Simulation summary

Al3N2As (P3m1) / HSE06 (remark: without LO-TO splitting) / maximum zone-center phonon frequency (no LO-TO splitting): 715 cm⁻¹
magnesium thiogallate (Cmcm) / GGA-PBEsol (remark: without LO-TO splitting) / maximum zone-center phonon frequency (no LO-TO splitting): 355 cm⁻¹
Cu2SnGaP4 (I-4) / MACE-MPA-0 (machine-learned potential) (remark: without LO-TO splitting) / maximum zone-center phonon frequency (no LO-TO splitting): 287 cm⁻¹
Sc3YAlN5 (I4mm) / HSE06 (remark: without LO-TO splitting) / maximum zone-center phonon frequency (no LO-TO splitting): 834 cm⁻¹
SrAg5 (P6/mmm), -3% biaxial strain in the (11-20) plane / CHGNet 0.3.0 (machine-learned potential) (remark: without LO-TO splitting) / maximum zone-center phonon frequency (no LO-TO splitting): 180 cm⁻¹
MgCd3Sn2O8 (R-3m) / r²SCAN (remark: without LO-TO splitting) / maximum zone-center phonon frequency (no LO-TO splitting): 686 cm⁻¹
ZrRhPdAu (Pmmm), -0.8% uniaxial strain along [010] / PET-MAD-S 1.6 (machine-learned potential) (remark: without LO-TO splitting) / maximum zone-center phonon frequency (no LO-TO splitting): 186 cm⁻¹
Pd2AuIn3 (P-3m1) / SevenNet-0 (machine-learned potential) (remark: without LO-TO splitting) / maximum zone-center phonon frequency (no LO-TO splitting): 124 cm⁻¹
Ca2AsPS6 (R3) / rVV10 (remark: without LO-TO splitting) / maximum zone-center phonon frequency (no LO-TO splitting): 531 cm⁻¹
In3GaP3As (Pm), at 2 GPa / HSE06 (remark: without LO-TO splitting) / maximum zone-center phonon frequency (no LO-TO splitting): 364 cm⁻¹
WC-type molybdenum mononitride, +2.4% shear strain between [11-20] and [0001] / GGA-PBEsol (remark: without LO-TO splitting) / maximum zone-center phonon frequency (no LO-TO splitting): 543 cm⁻¹
AgCd2GaSe4 (I-4) / r²SCAN (remark: without LO-TO splitting) / maximum zone-center phonon frequency (no LO-TO splitting): 238 cm⁻¹
CdSnS2 (C2/m), on the lattice of PbSnS2 / r²SCAN (remark: without LO-TO splitting) / maximum zone-center phonon frequency (no LO-TO splitting): 221 cm⁻¹
sulfur (Cmme) / LDA (remark: without LO-TO splitting) / maximum zone-center phonon frequency (no LO-TO splitting): 733 cm⁻¹; vs experiment: S (orthorhombic S8, Fddd): highest zone-centre phonon = 470 cm⁻¹ (powder, Raman)
SnPb5Te6 (P-31m) / r²SCAN (remark: without LO-TO splitting) / maximum zone-center phonon frequency (no LO-TO splitting): 108 cm⁻¹
NbFePt2 (P4/mmm), on the lattice of NbZnPt2 / PET-OMat-S (machine-learned potential) (remark: without LO-TO splitting) / maximum zone-center phonon frequency (no LO-TO splitting): 168 cm⁻¹
CaYPS (R3m) / r²SCAN (remark: without LO-TO splitting) / maximum zone-center phonon frequency (no LO-TO splitting): 303 cm⁻¹
MgCdZn3Se5 (R3m) / GGA-PBEsol (remark: without LO-TO splitting) / maximum zone-center phonon frequency (no LO-TO splitting): 314 cm⁻¹
ζ′-Au5Sn, at 5 GPa / PET-OMAD-S (machine-learned potential) (remark: without LO-TO splitting) / maximum zone-center phonon frequency (no LO-TO splitting): 153 cm⁻¹
Li2TeIBr5 (Cm), +1% uniaxial strain along [100] / r²SCAN+D3(BJ) (remark: without LO-TO splitting) / maximum zone-center phonon frequency (no LO-TO splitting): 271 cm⁻¹
Ti2Te (P63/mmc) / MACE-MPA-0 (machine-learned potential) (remark: without LO-TO splitting) / maximum zone-center phonon frequency (no LO-TO splitting): 240 cm⁻¹
BaZrSi2O7 (C2) / r²SCAN+D3(BJ) (remark: without LO-TO splitting) / maximum zone-center phonon frequency (no LO-TO splitting): 982 cm⁻¹
ZnGaAlS2O2 (C2), -2% biaxial strain in the (001) plane / HSE06 (remark: without LO-TO splitting) / maximum zone-center phonon frequency (no LO-TO splitting): 731 cm⁻¹
TaNbAsP (Pc) / GGA-PBEsol (remark: without LO-TO splitting) / maximum zone-center phonon frequency (no LO-TO splitting): 382 cm⁻¹
Se (C2/m) / BEEF-vdW (remark: without LO-TO splitting) / maximum zone-center phonon frequency (no LO-TO splitting): 373 cm⁻¹; vs experiment: Se (chain-structured selenium, P3121): highest zone-centre phonon = 236 cm⁻¹ (powder, Raman spectroscopy)
RhPb2 (Fm-3m) / HSE06 (remark: without LO-TO splitting) / maximum zone-center phonon frequency (no LO-TO splitting): 129 cm⁻¹
cubic Cs2NaAlF6 (Fm-3m), +1% biaxial strain in the (001) plane / GGA-PBEsol (remark: without LO-TO splitting) / maximum zone-center phonon frequency (no LO-TO splitting): 522 cm⁻¹
Ti2TaMo3 (P2/m) / EAM (force field) (remark: without LO-TO splitting) / maximum zone-center phonon frequency (no LO-TO splitting): 285 cm⁻¹
β-zirconium monosilicide / LDA (remark: without LO-TO splitting) / maximum zone-center phonon frequency (no LO-TO splitting): 413 cm⁻¹
Mg2ZnCdPt2O8 (Imm2), +1% uniaxial strain along [010], other dimensions held / GGA-PBEsol (remark: without LO-TO splitting) / maximum zone-center phonon frequency (no LO-TO splitting): 658 cm⁻¹
wolframite-type magnesium tungstate (P2/c), +3.38% shear strain between [100] and [010] / r²SCAN+D3(BJ) (remark: without LO-TO splitting) / maximum zone-center phonon frequency (no LO-TO splitting): 928 cm⁻¹; vs experiment: unstrained MgWO4 (wolframite, P2/c): highest zone-centre phonon = 916.8 cm⁻¹ (single crystal, Raman scattering)
In5NSb4 (I-4) / GGA-PBEsol (remark: without LO-TO splitting) / maximum zone-center phonon frequency (no LO-TO splitting): 457 cm⁻¹